Calculated properties

NaYPd10 (space group P6/mmm) was studied in PBEsol, where its mean atomic volume equals 17 Å³ per atom.
CoNi3Si4 (space group Pm) (+3% biaxial strain in the (010) plane, other dimensions held) was studied in CHGNet 0.3.0 (machine-learned potential) (remark: doubtful: it relaxed to a cell whose proportions differ from the given one's by over 8%), where its strain-induced change in total energy equals 19.12 meV/atom and its ⟨σ_∥⟩ (tension positive) equals 7.854 GPa.
Within PET-OMat-S (machine-learned potential), WMoO6 (space group P6/mmm) is found to have a mean atomic volume of 15 Å³ per atom.
Within vdW-DF-C09, a 2D slab of indium monoselenide (InSe) is found to have an effective mass of electrons of 0.19 m0.
Experiment gives SrSnO3 (Pnma) a volume of 13.13 Å³/atom (diffraction). Within PET-OMat-S (machine-learned potential), cubic strontium stannate (space group Pm-3m) is found to have a mean atomic volume of 14 Å³ per atom.
Within PBE0, Na5AgF6 (space group P2/m) is found to have a calculated lowest direct bandgap of 5.316 eV.
TiBiFe2O6 (space group R3) ([11-20], [0001] shear strain component = +3.38%) was studied in PBE (remark: not the ground state), where its DOS within ~0.2 eV of E_F equals 0.550 states/eV per atom, its spin polarisation of the electronic states near the Fermi level equals -99.98 %, its largest atomic spin magnetic moment equals 3.816 μB, its strain-induced change in total energy equals 1.525 meV/atom and its stress in shear equals 1.233 GPa.
Within r2SCAN, VZn2Al (space group P4/mmm) (-1% biaxial strain parallel to (100)) is found to have a DOS within ~0.2 eV of E_F of 0.302 states/eV per atom and a Fermi velocity averaged over the Fermi surface of 4.912 10⁵ m/s.
Nb3MoN4 (space group P-6m2) was studied in PET-OMat-S (machine-learned potential) (remark: without LO-TO splitting), where its highest Γ-point phonon frequency equals 657 cm-1.
Tl2Ga2SSe3 (space group P3m1) (at 1.5 GPa) was studied in PBE+D3(BJ), where its length of lattice vector a equals 3.871 angstrom, its c-axis length equals 15.68 angstrom, its calculated density equals 6.667 g cm⁻³, its mean distance to the closest neighbouring atom equals 2.555 angstrom, its d_min(Ga–first shell) equals 2.502 angstrom and its maximum first-shell Ga–neighbour separation r_max equals 2.611 angstrom.
Within r2SCAN+rVV10, SrPbBr4 (space group P4/nmm) (at 2 GPa) is found to have a calculated bandgap energy of 2.7 eV.
IF3 (space group Cmc21) (+3% shear strain between [001] and [010]) was studied in revTPSS, where its directionally averaged hole effective mass (harmonic mean) equals 1.463 m0.